Simulation summary

optPBE-vdW predicts that Cd$_{2}$STe (space group #8) has a theoretical largest energy gap near the Fermi level of 0.451 eV and a theoretical ε(lowest unoccupied) − ε(highest occupied) of 0.451 eV.
PBE0 gives 6H-SiC (space group #186) a theoretical largest energy gap near the Fermi level of 3.649 eV and a theoretical ε(lowest unoccupied) − ε(highest occupied) of 3.649 eV. Measurements on SiC (P63mc) find a band gap of 2.86 eV (6H, 300 K).
HSE06 predicts that neutral copper on the sulfur site in HgCuSI (space group #33) (supercell size: 32 atoms) has a theoretical largest energy gap near the Fermi level of 0.733 eV, a theoretical ε(lowest unoccupied) − ε(highest occupied) of 0.408 eV, a net spin magnetization integrated over the cell of 1 μ_B and a largest local spin magnetic moment μ$_{spin}$ of 0.122 μ_B.
HSE06 predicts that a neutral beryllium self-interstitial in BeSrSbH (space group #156) (supercell size: 72 atoms) (remark: doubtful: the k-mesh, or the interpolation on it, may be too coarse) has a theoretical largest energy gap near the Fermi level of 1.485 eV, a net spin magnetization integrated over the cell of 2 μ_B and a largest local spin magnetic moment μ$_{spin}$ of 0.144 μ_B.
r2SCAN predicts that YNbO4 (space group P2/c) has a theoretical largest energy gap near the Fermi level of 3.882 eV and a theoretical ε(lowest unoccupied) − ε(highest occupied) of 3.882 eV. Experimentally, YNbO4 (monoclinic fergusonite, C2/c) has a band gap of 4.55 eV (powder, UV-vis diffuse reflectance).
r2SCAN predicts that Re substituting for Sn in Sr2SnO4 (space group P42/ncm) (1 in 4) has a theoretical largest energy gap near the Fermi level of 1.703 eV and a theoretical ε(lowest unoccupied) − ε(highest occupied) of 1.316 eV. When undoped Sr2SnO4 (Cmce) is measured, the optical gap is 4.6 eV (roughly, at an unstated temperature, by optical absorption).
HSE06 gives chlorine-site tellurium (site 2 of 2) in ZrCs$_{2}$I$_{3}$Cl$_{3}$ (space group #42) (16.7% Te doping) a theoretical largest energy gap near the Fermi level of 1.219 eV, a theoretical ε(lowest unoccupied) − ε(highest occupied) of 1.219 eV, a net spin magnetization integrated over the cell of 1 μ_B and a largest local spin magnetic moment μ$_{spin}$ of 0.561 μ_B.
r2SCANh predicts that silver-site titanium in α-GaAgO$_{2}$ (space group #166) (on 1 of 7 sublattice sites) (remark: doubtful: the moment doesn't fit the electron count, so bands are partly filled on this k-mesh) has a theoretical largest energy gap near the Fermi level of 1.019 eV, a theoretical ε(lowest unoccupied) − ε(highest occupied) of 0.000 eV, a net spin magnetization integrated over the cell of 2.75 μ_B and a largest local spin magnetic moment μ$_{spin}$ of 1.576 μ_B. When undoped GaAgO2 (α, delafossite, R-3m) is measured, the band gap is 2.38 eV.
LDA predicts that oxygen-site fluorine (2-fold site) in NbLiO$_{3}$ (space group #6) (on 1 of 18 sublattice sites) has a theoretical largest energy gap near the Fermi level of 1.994 eV and a theoretical ε(lowest unoccupied) − ε(highest occupied) of 0.000 eV. Experimentally, undoped NbLiO3 (R3c) has a band gap of 4.0 eV (approximate).
evGW0@r2SCAN predicts that indium-site silver in thortveitite-type In$_{2}$Ge$_{2}$O$_{7}$ (space group #12) (on 1 of 6 sublattice sites) (remark: doubtful) has a theoretical largest energy gap near the Fermi level of 2.171 eV. In the lab, undoped In2Ge2O7 (C2/m) shows a band gap of 4.43 eV.
WC predicts that a neutral lutetium-site vacancy in LuSi$_{2}$NbO$_{8}$ (space group #82) (supercell size: 60 atoms) has a theoretical largest energy gap near the Fermi level of 2.294 eV and a theoretical ε(lowest unoccupied) − ε(highest occupied) of 0.100 eV.
HSE06 gives a neutral calcium-site vacancy (6-fold site) in Zn$_{2}$Ca$_{2}$As$_{3}$ (space group #2) (supercell size: 28 atoms) a theoretical largest energy gap near the Fermi level of 0.781 eV and a theoretical ε(lowest unoccupied) − ε(highest occupied) of 0.000 eV.
r2SCANh predicts that arsenic-site lead in AlCa$_{2}$GeAs (space group #2) (on 1 of 6 sublattice sites) has a theoretical largest energy gap near the Fermi level of 0.448 eV, a theoretical ε(lowest unoccupied) − ε(highest occupied) of 0.448 eV, a net spin magnetization integrated over the cell of 1 μ_B and a largest local spin magnetic moment μ$_{spin}$ of 0.232 μ_B.
r2SCAN+rVV10+SOC predicts that a neutral lead-site vacancy (site 1 of 2) in Pb$_{6}$S$_{5}$Te (space group #12) (supercell size: 36 atoms) has a theoretical largest energy gap near the Fermi level of 0.469 eV and a theoretical ε(lowest unoccupied) − ε(highest occupied) of 0.000 eV.
OFR2 gives BiHgBaNa (space group #216) a theoretical largest energy gap near the Fermi level of 0.911 eV and a theoretical ε(lowest unoccupied) − ε(highest occupied) of 0.911 eV.
HSE06 gives cadmium-site zirconium in ilmenite SnCdO$_{3}$ (space group #148) (on 1 of 8 sublattice sites) a theoretical largest energy gap near the Fermi level of 2.376 eV and a theoretical ε(lowest unoccupied) − ε(highest occupied) of 0.000 eV. In experiments on undoped SnCdO3 (ilmenite, R-3), the band gap is 3.07 eV.